First-principles data

PET-OMAD-S+D3(BJ) (machine-learned potential) run on Au2S in Pn-3m, No. 224 finished: V/N = 23.2 Å³ per atom; vs observed: volume 21.09 Å³/atom (diffraction)
MACE-MPA-0 (machine-learned potential) run on CuF3 in P6322, No. 182 (remark: without LO-TO splitting) finished: highest optical phonon frequency at Γ = 415 cm-1
DFT (LDA) run on ordered Hf0.5Zr0.5Mo in Fm-3m, No. 225 (remark: doubtful: the average over energy may be far from the value at the Fermi level itself, and can even change the other way) finished: DOS near EF (about ±0.2 eV) = 1.580 states/eV per atom
DFT-PBEsol run on Cu4RhZn in F-43m, No. 216 finished: K0 = 170 GPa
revTPSS run on AsBiLa2 in R-3m, No. 166 finished: DOS near EF (about ±0.2 eV) = 0.183 states/eV per atom, mean carrier speed at the Fermi energy = 4.781 10⁵ m/s
DFT-r2SCAN run on MgPb4SSe4 in R3m finished: V/N = 34.9 Å³ per atom
DFT-PBEsol run on Ca2MgS3 in Immm, No. 71 (remark: without LO-TO splitting) finished: highest optical phonon frequency at Γ = 280 cm-1
DFT-PBEsol run on As3Hf2S in P4mm, No. 99 finished: ρ(300 K) = 19.1 μΩ·cm